{"formula": "AuCu3-type YSn3", "xc": "GGA-PBEsol", "Poisson's ratio (Voigt–Reuss–Hill average)": 0.352, "aggregate compressional wave velocity VP [km/s]": 3.576, "transverse wave speed cT in a polycrystalline solid [km/s]": 1.708, "ΘD (elastic) [K]": 195.8, "experiment": "Debye temperature = 210 K (calorimetric)"}
{"formula": "Al3P2As", "sg": "#156", "xc": "LDA", "electron band mass [mₑ]": 0.31}
{"formula": "half-Heusler ZrCoBi", "xc": "GGA-PBE", "electron band mass [mₑ]": 1.67}
{"formula": "NbCl2Br2", "sg": "#8", "case": "under 3 GPa", "xc": "r²SCAN", "computed VBM–CBM gap [eV]": 1.02}
{"formula": "WNb2Mo3Co7", "sg": "#160", "xc": "GGA-PBEsol", "magnetic moment per atom [μ_B/atom]": 0.13}
{"formula": "ScHfMo2Ga2", "sg": "#38", "case": "uniaxial strain ε = +1.5% along [010]", "xc": "GGA-PBEsol", "volume [Å^3/atom]": 17.2}
{"formula": "GdCl3", "sg": "P63/m", "case": "+1% uniaxial strain along [0001]", "xc": "GGA-PBEsol", "volume [Å^3/atom]": 23.5, "experiment": "unstrained GdCl3 (P63/m): volume = 24.09 Å³/atom (diffraction)"}
{"formula": "Li2GaInO4", "sg": "#12", "xc": "LDA", "computed direct gap Eg,dir [eV]": 3.039}
{"formula": "BaCo2PAs", "sg": "I4mm", "xc": "LDA", "DOS within ~0.2 eV of EF [states/eV per atom]": 0.905, "highest spin magnetic moment among all atomic sites [μB]": 0.000}
{"formula": "AlBN2", "sg": "P-6m2", "xc": "LDA", "formation energy [eV atom⁻¹]": -0.64}
{"formula": "Sc2InAlN4", "sg": "P2/m", "case": "+2.25% uniaxial strain along [001], other dimensions held", "xc": "LDA", "electron band mass [mₑ]": 0.51}
{"formula": "VB2 (vanadium diboride)", "sg": "#191", "case": "at the lattice parameters of TaB2", "xc": "GGA-PBE", "bulk modulus B0 [GPa]": 139, "experiment": "unstrained VB2 (P6/mmm): bulk modulus = 322 GPa"}
{"formula": "Ag2GaAlTe4", "sg": "I-4", "xc": "PET-OMat-S (machine-learned potential)", "Hill shear modulus [GPa]": 16.19, "polycrystalline Young's modulus (Hill) [GPa]": 42.95, "C11 [GPa]": 56.19, "C12 [GPa]": 35.41, "C13 [GPa]": 34.08, "C33 [GPa]": 51.49}
{"formula": "TaMoCN", "sg": "#8", "xc": "r²SCAN", "remark": "doubtful: it includes the strain energy of another functional's geometry", "formation energy [eV atom⁻¹]": -0.73}
{"formula": "Ti2SiGe", "sg": "#47", "case": "biaxially strained by +2% in the (001) plane", "xc": "LDA", "DOS within ~0.2 eV of EF [states/eV per atom]": 0.559, "half-trace of the in-plane stress tensor (compression negative) [GPa]": 3.878}
{"formula": "Mg2Hg3SeTe4", "sg": "#160", "xc": "GGA-PBE", "volume [Å^3/atom]": 34.6}
{"formula": "PdAuSn8", "sg": "#21", "case": "[010] axis strained by +1.6%, remaining dimensions unchanged", "xc": "GGA-PBEsol", "mean nearest-neighbour (NN) spacing [Å]": 2.804, "shortest bond length from Au to its first coordination sphere [Å]": 2.865, "maximum first-shell Au–neighbour separation r_max [Å]": 2.898}
{"formula": "Ag2InTaO5", "sg": "P4mm", "case": "at 5 GPa", "xc": "r²SCAN", "remark": "doubtful: the gap is so narrow that the bands may be crossed or inverted", "computed direct gap Eg,dir [eV]": 0.324}
{"formula": "Ge3Sn3N8", "sg": "#44", "xc": "HSE06@PBE", "computed VBM–CBM gap [eV]": 1.25}
{"formula": "Hf2CSi", "sg": "R-3m", "case": "at 4 GPa", "xc": "r²SCAN", "DOS within ~0.2 eV of EF [states/eV per atom]": 0.319}
{"formula": "BaAl2HfO6", "sg": "#123", "case": "under 6 GPa", "xc": "GGA-PBE", "electron band mass [mₑ]": 0.55}
{"formula": "Sn2ZrTiO6", "sg": "#160", "xc": "LAK", "computed direct gap Eg,dir [eV]": 2.543}
{"formula": "Sr2AgInO4", "sg": "#123", "xc": "GGA-PBE", "formation energy [eV atom⁻¹]": -1.79}
{"formula": "In3Ga2AlN6", "sg": "#156", "xc": "WC", "computed direct gap Eg,dir [eV]": 0.370}